Simulation summary

crystal & symmetry & case & measured & functional & result \\
\hline
hafnium titanate (HfTiO4) & I-4m2 & In substitutional on Hf, 1 of 5 replaced & - & GGA-PBEsol & lattice constant a 3.882 Å; lattice constant c 10.11 Å; mean distance from the doped site to its 6 nearest neighbours 2.148 Å; change in volume per atom 1.004 % \\
half-Heusler YNiSb & - & - & a = 6.312 Å (diffraction) & r²SCAN & lattice constant a 6.331 Å; density 7.052 g/cm³; mean distance to the nearest neighbour 2.741 Å; mean distance from Y to its 4 nearest neighbours 2.741 Å \\
BiVP2Br2 & Pm & - & - & PBE+D3(BJ) & lattice constant a 5.758 Å; lattice constant b 3.664 Å; lattice constant c 6.771 Å \\
1T-platinum(IV) selenide & P-3m1 & P substitutional on Se, 5.56% P doping & - & r2SCAN+D3(BJ) & lattice constant a 3.737 Å; lattice constant c 5.068 Å; mean distance from the doped site to its 3 nearest neighbours 2.399 Å; change in volume per atom -2.420 % \\
GaAlNP & P3m1 & Si substitutional on P, 1 of 9 replaced & - & GGA-PBEsol & lattice constant a 3.441 Å; lattice constant c 5.858 Å; mean distance from the doped site to its 4 nearest neighbours 2.303 Å; change in volume per atom -0.050 % \\
FeNiB2 & Amm2 & Co substituting for Ni, 1 in 6 & - & GGA-PBE & lattice constant a 3.001 Å; lattice constant b 2.900 Å; lattice constant c 7.332 Å; mean distance from the doped site to its 7 nearest neighbours 2.113 Å; change in volume per atom -0.471 % \\
carborundum (SiC) & I-4m2 & +0.5% biaxial strain in the (001) plane & - & GGA-PBE & lattice constant a 3.112 Å; lattice constant c 4.376 Å \\
HfZrAuGa3 & R3m & Zn substitutional on Ga, 1 of 12 replaced & - & GGA-PBE & lattice constant a 5.321 Å; lattice constant c 13.02 Å; mean distance from the doped site to its 6 nearest neighbours 2.618 Å; change in volume per atom -0.279 % \\
Bi2Sb2STe5 & P1 & - & - & GGA-PBEsol & lattice constant a 4.256 Å; lattice constant b 7.354 Å; lattice constant c 10.32 Å \\
LiCo2O4 & P2/m & - & a = 4.865, b = 2.809, c = 5.063 Å (powder, diffraction, on the paper's own axes) & GGA-PBE & lattice constant a 4.864 Å; lattice constant b 2.830 Å; lattice constant c 5.139 Å; β of the conventional cell 109.6 ° \\
Ga2CS & P3m1 & Cd substitutional on Ga (3-fold site), +2% biaxial strain in the (0001) plane (indexed on the ordered cell), 25% Cd doping & - & GGA-PBE & lattice constant a 3.607 Å; lattice constant c 6.430 Å; mean distance from the doped site to its 3 nearest neighbours 2.189 Å; change in volume per atom 3.889 % \\
TaNbP2 & Cm & - & - & GGA-PBEsol & lattice constant a 15.05 Å; lattice constant b 3.312 Å; lattice constant c 9.952 Å; β of the conventional cell 131.4 ° \\
BaSrTi2O6 & P4/mmm & - & - & GGA-PBE & lattice constant a 5.643 Å; lattice constant c 3.984 Å; density 5.455 g/cm³; mean distance to the nearest neighbour 2.157 Å; mean distance from Sr to its 12 nearest neighbours 2.805 Å \\
Ta6NbRu5Cu2 & Pm & Au substitutional on Ru (site 3 of 5), 1 of 10 replaced & - & GGA-PBEsol & lattice constant a 6.802 Å; lattice constant b 3.007 Å; lattice constant c 10.92 Å; mean distance from the doped site to its 13 nearest neighbours 2.880 Å; change in volume per atom 0.636 % \\
Tl3VSe4 & I-43m & As substitutional on Se, 6.25% As doping & - & GGA-PBEsol & lattice constant a 7.633 Å; mean distance from the doped site to its nearest neighbour 2.363 Å; change in volume per atom -1.037 % \\
Ge4Si3C & R3m & As substitutional on Ge (site 2 of 4), 1 of 16 replaced & - & GGA-PBEsol & lattice constant a 3.783 Å; lattice constant c 36.95 Å; mean distance from the doped site to its 4 nearest neighbours 2.403 Å; change in volume per atom 0.107 % \\
LiBiHf2O6 & R3 & - & - & GGA-PBEsol & lattice constant a 5.580 Å; lattice constant c 14.20 Å \\
TaWSe4 & P-6m2 & S substitutional on Se (next to 3 W), 1 of 16 replaced & - & PBE+D3(BJ) & lattice constant a 3.344 Å; lattice constant c 12.67 Å; mean distance from the doped site to its 3 nearest neighbours 2.423 Å; change in volume per atom -0.713 % \\
In2Te5 & Cmc21 & Sn substituting for In (site 1 of 2), 12.5% Sn & - & PBE+D3(BJ) & lattice constant a 4.304 Å; lattice constant b 16.20 Å; lattice constant c 13.25 Å; mean distance from the doped site to its 4 nearest neighbours 2.980 Å; change in volume per atom -0.519 % \\
NiCuSi & F-43m & - & - & GGA-PBEsol & lattice constant a 5.371 Å; density 6.444 g/cm³; mean distance to the nearest neighbour 2.326 Å; shortest distance between two atoms 2.326 Å \\
TaMoS2Se2 & P-6m2 & Te substituting for Se, 1 in 8 & - & PBE+D3(BJ) & lattice constant a 3.300 Å; lattice constant c 12.36 Å; mean distance from the doped site to its 3 nearest neighbours 2.696 Å; change in volume per atom 1.314 % \\
CuCrS2 & R3m & - & a = 3.485, c = 18.719 Å (300 K, synchrotron powder diffraction) & GGA-PBEsol & lattice constant a 3.461 Å; lattice constant c 18.12 Å \\
Ti2Mo5 & Fmmm & Ta substituting for Mo (next to 6 Mo and 2 Ti), 20% Ta & - & GGA-PBEsol & lattice constant a 3.151 Å; lattice constant b 4.552 Å; lattice constant c 30.72 Å; mean distance from the doped site to its 8 nearest neighbours 2.782 Å; change in volume per atom 2.443 % \\
In2Ga3AlP6 & Cm & Si substitutional on P (site 6 of 6), 16.7% Si doping & - & GGA-PBEsol & lattice constant a 20.80 Å; lattice constant b 3.878 Å; lattice constant c 6.585 Å; mean distance from the doped site to its 4 nearest neighbours 2.457 Å; change in volume per atom 1.380 % \\